First-principles data

Q: What does DFT-r2SCAN give for ScHfGa4 intermetallic (space group F-43m)?
A: The density ρ is 8.262 g/cm^3, the mean distance to the closest neighbouring atom is 2.762 Å, the lattice parameter a is 7.391 Å and the mean distance between the gallium site and the 6 closest atoms is 2.613 Å.

Task: estimate the DFT-r2SCAN result for InN (space group P42/mnm).
Answer: density ρ 6.541 g/cm^3, mean distance to the closest neighbouring atom 2.135 Å, lattice parameter a 6.069 Å, lattice parameter c 3.552 Å and mean distance between the nitrogen site and the 4 closest atoms 2.166 Å
In the lab, InN (P63mc) shows a density of 6.81 g/cm³ (298 K).

Q: What does r2SCAN+D3(BJ) give for C21H12OSe2 (space group P2/c) (remark: doubtful: the cells may differ in a second way, such as a distortion that only some of them made, so their differences needn't come from the stated change)?
A: The density ρ is 1.909 g/cm^3, the lattice parameter a is 16.04 Å, the lattice constant b is 6.486 Å and the β (conventional cell) is 100.4 °.

Task: estimate the DFT-PBEsol result for Sr2Pd3ZnGa4 intermetallic (space group P-4m2).
Answer: density ρ 7.115 g/cm^3, mean distance to the closest neighbouring atom 2.693 Å, lattice parameter a 4.366 Å and mean first-shell distance at the Pd site 2.541 Å

Task: estimate the DFT-r2SCAN result for the lutetium cobalt oxide Lu3CoO (space group R-3c).
Answer: density ρ 11.10 g/cm^3, mean distance to the closest neighbouring atom 2.368 Å, lattice parameter a 6.334 Å, lattice parameter c 15.50 Å and mean distance between the cobalt site and the 3 closest atoms 2.514 Å

Task: estimate the DFT-r2SCAN result for V4Pd3Pt intermetallic (space group Fmm2).
Answer: density ρ 10.67 g/cm^3, mean distance to the closest neighbouring atom 2.658 Å, lattice parameter a 5.344 Å, lattice constant b 8.726 Å, lattice parameter c 9.590 Å and mean distance between the vanadium site and the 12 closest atoms 2.701 Å

Task: estimate the DFT-PBEsol result for Lu6Cu2ZnAg3 intermetallic (space group I4mm).
Answer: density ρ 10.66 g/cm^3, mean distance to the closest neighbouring atom 2.950 Å, lattice parameter a 4.832 Å, lattice parameter c 20.90 Å and mean first-shell distance at the Lu site 3.126 Å

Q: What does DFT-PBEsol give for Ca2PtZn2 (space group Immm)?
A: The density ρ is 6.426 g/cm^3, the mean distance to the closest neighbouring atom is 2.764 Å, the lattice parameter a is 4.509 Å, the lattice constant b is 5.087 Å, the lattice parameter c is 9.148 Å and the mean distance between the platinum site and the 4 closest atoms is 2.590 Å.

Q: What does DFT-r2SCAN give for Ag3Cd2SbO6 (space group C2/m)?
A: The density ρ is 7.063 g/cm^3, the mean distance to the closest neighbouring atom is 2.072 Å, the lattice parameter a is 5.733 Å, the lattice constant b is 9.974 Å, the lattice parameter c is 6.622 Å and the β (conventional cell) is 107.9 °.

Task: estimate the DFT-PBEsol result for the cerium nickel arsenide CeNiAs2 (space group P4/nmm).
Answer: density ρ 7.925 g/cm^3, mean distance to the closest neighbouring atom 2.625 Å, lattice parameter a 3.926 Å, lattice parameter c 9.480 Å and mean distance between the nickel site and the 8 closest atoms 2.576 Å

Task: estimate the DFT-PBEsol result for Mo4GaTe4Se4 (space group F-43m) (biaxially strained by -0.75% in the (001) plane).
Answer: density ρ 7.213 g/cm^3, mean distance to the closest neighbouring atom 2.497 Å, shortest Te nearest-neighbour distance 2.533 Å, maximum first-shell Te–neighbour separation r_max 2.533 Å and strain perpendicular to the (001) plane 0.752 %

Task: estimate the DFT-PBEsol result for SrCuTeF (space group P4/nmm).
Answer: density ρ 6.167 g/cm^3, mean distance to the closest neighbouring atom 2.563 Å, lattice parameter a 4.204 Å, lattice parameter c 9.073 Å and mean distance between the tellurium site and the 4 closest atoms 2.631 Å
When SrCuTeF (P4/nmm) is measured, a = 4.247, c = 9.2 Å (diffraction cell quoted from ICSD entry 183708).

Q: What does DFT-PBEsol give for TiCrIrZn intermetallic (space group F-43m) (under uniaxial strain of -1% in the [001] direction)?
A: The density ρ is 10.80 g/cm^3, the mean distance to the closest neighbouring atom is 2.614 Å, the shortest Zn nearest-neighbour distance is 2.614 Å, the maximum first-shell Zn–neighbour separation r_max is 2.614 Å and the avg. transverse strain ε_T is 0.370 %.

Q: What does DFT-r2SCAN give for Sc2Au2Ag3 intermetallic (space group C2/m)?
A: The density ρ is 10.52 g/cm^3, the mean distance to the closest neighbouring atom is 2.848 Å, the lattice parameter a is 9.286 Å, the lattice constant b is 4.033 Å, the lattice parameter c is 6.855 Å and the β (conventional cell) is 96.88 °.

Q: What does DFT-HSE06 give for Cs2NaScCl6 double perovskite (space group Fm-3m) (-2% biaxial strain in the (001) plane)?
A: The density ρ is 3.132 g/cm^3, the mean distance to the closest neighbouring atom is 2.746 Å, the shortest Sc nearest-neighbour distance is 2.476 Å, the maximum first-shell Sc–neighbour separation r_max is 2.503 Å and the strain perpendicular to the (001) plane is 1.359 %.

Q: What does DFT-r2SCAN give for Zr2ScRu3 intermetallic (space group Immm)?
A: The density ρ is 8.449 g/cm^3, the mean distance to the closest neighbouring atom is 2.651 Å, the lattice parameter a is 3.223 Å, the lattice constant b is 4.523 Å, the lattice parameter c is 14.31 Å and the mean first-shell distance at the Ru site is 2.926 Å.